FeCu (P4/mmm, no. 123) by DFT (PBE) → magnetic moment 1.28 μB/atom [lab value: FeCu (alloy, Fm-3m): saturation moment per atom = 1.162 μB (0 K, saturation magnetization)]
In2Ga (I4/mmm, no. 139) by DFT (PBE) → density of states within about 0.2 eV of the Fermi level 0.395 states/eV per atom, mean Fermi velocity 11.47 10⁵ m/s
PdNiSi2 (Pmc2_1, no. 26), (010) face, 17.5 Å film by DFT (PBEsol) → work function 4.38 eV
ordered AlP0.375As0.625 (Cm, no. 8), Se-for-As substitution (Se_As) (site 3 of 5), 1 in 10 by DFT (PBE) → lattice constant a 26.09 Å, lattice constant b 3.996 Å, lattice constant c 6.928 Å, mean distance from the doped site to its 4 nearest neighbours 2.557 Å, change in volume per atom -0.292 %
Al2AsSb (R3m), (11-20) surface, 6.3 Å film by WC → ionization potential 5.03 eV
InGaAlP3 (C222_1, no. 20), (110) face, 5.3 Å film by r2SCAN meta-GGA → calculated smallest direct gap 1.302 eV
ordered CdSe0.5S0.5 (Pmn2_1, no. 31), (100) face, 8.6 Å film by DFT (PBE) → electron affinity 4.36 eV
Ga3Te2Se, Sb substituting for Te (site 4 of 4) in a sheet, 1 in 12 by HSE06 hybrid DFT → electron affinity 5.28 eV
TiNbN2 (I4_1/amd, no. 141), (001) face, 4.3 Å film by optB86b-vdW → work function 3.18 eV
AlSb, (110) film, about 9 Å thick, with As for the outermost Sb by PBEsol+D3 → ionization potential 5.08 eV
Fe2CoNi2 (Cm, no. 8), Mn-for-Fe substitution (Mn_Fe) (next to 2 Co, 4 Fe and 6 Ni), 25% Mn by r2SCAN meta-GGA (remark: doubtful: the average over energy may be far from the value at the Fermi level itself, and can even change the other way) → density of states within about 0.4 eV of the Fermi level 0.770 states/eV per atom
W2SSe3 (P3m1), Sb substituting for Se (site 2 of 3), 1 in 12 by PBE+D3(BJ) → substitution energy 2.09 eV
Mn2GaSi (Pmn2_1, no. 31), (100) face, 7.7 Å film by DFT (PBE) → surface energy 1.26 J/m2
Cd4HgS5 (R3m) by MACE-MPA-0 (machine-learned potential) → shear modulus (Hill average) 14.42 GPa, Young's modulus (Hill average) 39.51 GPa, elastic constant C11 77.11 GPa, elastic constant C12 40.70 GPa, elastic constant C13 34.88 GPa, elastic constant C33 81.22 GPa
Sc4Au4SnGe3 (P-43m, no. 215) by r2SCAN meta-GGA → formation energy -0.80 eV/atom
La2Co3 (Cmce, no. 64), (110) face, 8.5 Å film by r2SCAN meta-GGA (remark: doubtful: it includes the strain energy of another functional's geometry) → surface energy 1.14 J/m2
ordered InSb0.25P0.75 (P-43m, no. 215) by PET-OMAD-S (machine-learned potential) → bulk modulus 57 GPa
SnBiSbTe4 (R3m, no. 160), atomically thin sheet, 1 layer by r2SCAN meta-GGA (remark: doubtful) → ionization potential 5.06 eV
HfSe2 (P2_1/c, no. 14) by DFT (PBEsol) → formation energy -1.21 eV/atom
ordered CdSe0.5Te0.5 (R3m, no. 160), As-for-Se substitution (As_Se), 1 in 7 by DFT (PBE) → lattice constant a 4.512 Å, lattice constant c 22.31 Å, mean distance from the doped site to its 4 nearest neighbours 2.614 Å, change in volume per atom -0.405 %
Ga2NAs (R3m, no. 160), (11-20) face, 7.2 Å film by r2SCAN meta-GGA → ionization potential 5.11 eV
Zr5SiSb3 (P6_3/mcm, no. 193), Sn-for-Sb substitution (Sn_Sb), 16.7% Sn by DFT-LDA → lattice constant a 8.512 Å, lattice constant c 5.750 Å, mean distance from the doped site to its 13 nearest neighbours 3.156 Å, change in volume per atom 0.135 %
ordered PbS0.5Se0.5 (P3m1, no. 156), (11-20) face, 10.1 Å film by DFT (PBEsol) → ionization potential 4.44 eV
Co6MoSi6 (P6/mmm, no. 191), (10-11) face, 11.0 Å film by DFT (PBE) → work function 4.95 eV
Mg3ZnO4 (Pm-3m), In substituting for Zn, 1 in 4 by AM05 (remark: doubtful: it includes the strain energy of another functional's geometry) → substitution energy 2.14 eV
In2AlAs2Sb (Imm2), Ge substituting for In (next to 4 As), 1 in 10 by DFT (PBE) (remark: doubtful: it includes the strain energy of another functional's geometry) → substitution energy 0.73 eV
CuPt-type GaAs0.5Sb0.5, (11-20) face, 8.3 Å film by DFT (PBE) → ionization potential 4.59 eV
Fe3Ni2 (I4/mmm, no. 139), (110) face, 5.3 Å film by r2SCAN meta-GGA (remark: doubtful: it includes the strain energy of another functional's geometry) → surface energy 2.54 J/m2
LiBeAs (P4/nmm, no. 129), (001) face, 18.2 Å film by PBE0@PBE → ionization potential 3.80 eV
Li2TaNbO6 (Amm2, no. 38) by MACE-MPA-0 (machine-learned potential) → bulk modulus 64 GPa
Ta2AsP (Imm2), Sn substituting for Ta (next to 2 As and 4 P), 1 in 18 by DFT (PBE) → density of states within about 0.4 eV of the Fermi level 0.263 states/eV per atom
TiNbMo2 (C2/m), neutral C interstitial, 32-atom cell by DFT (PBE) → largest shift of a host atom 0.381 Å